- BaAl4Ge2Si [P4/mmm]: PBEsol+D3(BJ) DOS near E_F (about ±0.2 eV) 0.384 states/eV per atom
- half-Heusler ZrCoBi, under uniaxial strain of -2% in the [110] direction: HSE calculated band gap E_g 1.18 eV
- CoAsO4 [No. 12], under biaxial strain of -2.4% in the (100) plane: HSE06+D3(BJ) cell volume per atom 9.7 Å³/atom
- Ba2CuAgO3 [No. 8]: rev-vdW-DF2 electron effective mass 0.79 m_0
- RbAg2AuS2 [No. 12], under biaxial strain of -0.8% in the (010) plane: r²SCAN static ε_r 7.8
- ZnHfO3 [R-3]: r²SCAN+D3(BJ) (remark: doubtful) direction-averaged hole mass m_h (harmonic mean) 1.583 m_0
- α-tantalum, under uniaxial strain of +1.2% in the [111] direction: MS-PBEl cell volume per atom 17.8 Å³/atom [experimental value: unstrained Ta (Im-3m): volume = 18.01 Å³/atom (diffraction)]
- CaCu5-type SrPt5: r²SCAN (remark: without LO-TO splitting) highest-frequency Γ mode without LO–TO splitting 207 cm⁻¹
- ZnAl4As4Se [No. 160]: r²SCAN0 calculated minimum direct band gap 3.400 eV
- cubic Laves phase ScNi2: HSE calculated band gap E_g 0.00 eV
- Cd2Zn2SSe3 [No. 160]: GGA-PBEsol θ_D^el 225.5 K
- Sr3Lu4O9 [R32]: r²SCAN+D3(BJ)-ATM calculated minimum direct band gap 3.541 eV